1. tetragonal ordered Ag2S0.5Se0.5 (space group P4mm): HSE06 calculated band gap 1.73 eV
2. In4Al2NSbAs4 (space group Pm): r2SCAN volume 25.0 Å³/atom
3. orthorhombic NbTa2TiC4 (space group Pmm2): r2SCAN formation energy -0.85 eV/atom
4. K2Ca2PAs (space group P4mm): MACE-MPA-0+D3(BJ) (machine-learned potential) (remark: without LO-TO splitting) highest zone-center phonon frequency 247 cm-1
5. Y2PdZnO6 (space group R-3): r2SCAN hole mass (harmonic mean over directions) 1.732 m_e, shear modulus (Hill average) 44.39 GPa, Young's modulus (Hill average) 118.9 GPa, elastic constant C11 260.4 GPa, elastic constant C12 159.5 GPa
6. TaMo2N (space group C2/m): r2SCAN mean distance from the Mo site to its 2 nearest neighbours 2.133 Å
7. CuAgAl2Te4 (space group I-4): r2SCAN volume 29.0 Å³/atom
8. tetragonal GaBP2 (space group P-4m2), -1% [001] uniaxial strain: optPBE-vdW calculated smallest direct gap 0.879 eV
9. trigonal HfAgRbF6 (space group P312), cell parameters taken from KAgHfF6: HSE06 calculated smallest direct gap 5.398 eV
10. orthorhombic B4N2PAs (space group Pmm2): PBEsol calculated band gap 0.00 eV
11. hexagonal Cu2Eu2SiGe (space group P-6m2): HSE06 (remark: doubtful: it relaxed to a cell whose proportions differ from the given one's by over 8%) formation energy -0.40 eV/atom
12. tetragonal GaAg2YS4 (space group I-4): MACE-MPA-0 (machine-learned potential) (remark: without LO-TO splitting) highest zone-center phonon frequency 316 cm-1
13. orthorhombic NiSi2P3 (space group Imm2), +3% [100] uniaxial strain, lateral dimensions fixed: r2SCAN (remark: without LO-TO splitting) highest zone-center phonon frequency 498 cm-1
14. orthorhombic VTi2 (space group Cmcm): MACE-MPA-0 (machine-learned potential) volume 15.8 Å³/atom
15. tetragonal Ni2LaSrN2 (space group P-4m2): PBEsol formation energy -0.79 eV/atom
16. GaAlAsSb (space group Pmc21), +1% biaxial strain in the (100) plane: HSE06 calculated smallest direct gap 0.798 eV, energy relative to the unstrained cell 2.219 meV/atom, mean in-plane stress, positive in tension 1.357 GPa
17. tetragonal Zn2TiSi (space group P4/mmm), (001) in-plane biaxial strain of +1%: SOGGA calculated band gap 0.00 eV
18. Y4In3GaSe2 (space group Pm), +1.6% uniaxial strain along [010]: r2SCAN volume 25.2 Å³/atom
19. tetragonal lithium thiogallate (space group I-42d): HSE06 (remark: without LO-TO splitting) highest zone-center phonon frequency 375 cm-1
20. tetragonal Ga2CuS4 (space group I-4): HSE06 volume 20.8 Å³/atom
21. tetragonal Zn2HgMgS4 (space group P-4m2): HSE06 calculated band gap 2.36 eV
22. D1a Ni4W: BEEF-vdW formation energy -0.09 eV/atom
23. beta-arsenic telluride (space group R-3m), (0001) in-plane biaxial strain of -1.6%: PET-OMAD-S+D3(BJ) (machine-learned potential) volume 25.2 Å³/atom; vs experiment: unstrained As2Te3 (C2/m): volume = 28.45 Å³/atom (diffraction)
24. tetragonal ZnNiPtTi (space group I-4m2): PBEsol formation energy -0.65 eV/atom
25. dolomite-type MgSrC2O6: HSE06 calculated band gap 7.04 eV
26. Y2VAsO8 (space group I-4m2): r2SCAN static dielectric constant 10.2
27. tetragonal Ni2NbSi2 (space group I4/mmm): r2SCAN density of states within about 0.2 eV of the Fermi level 0.544 states/eV per atom
28. tetragonal Sn2CuCa3 (space group P4/mmm): PBEsol bulk modulus 43 GPa
29. CaTl2O2 (space group R-3m): PET-OMAD-S+D3(BJ) (machine-learned potential) shear modulus (Hill average) 26.95 GPa, Young's modulus (Hill average) 69.73 GPa, elastic constant C11 119.6 GPa, elastic constant C12 43.01 GPa, elastic constant C13 31.46 GPa, elastic constant C33 73.96 GPa
30. cubic tungsten trioxide (space group Pm-3m), under biaxial strain of +3.6% in the (111) plane, other dimensions fixed: r2SCAN lowest optical phonon at the zone centre (negative if imaginary) -417.5 cm⁻¹
31. orthorhombic GaTi5 (space group Cmmm): r2SCAN+SOC formation energy -0.21 eV/atom
32. tetragonal Mo3WTa (space group I4mm): r2SCAN resistivity times mean free path, ρλ (along c) 11.75 10⁻¹⁶ Ω m²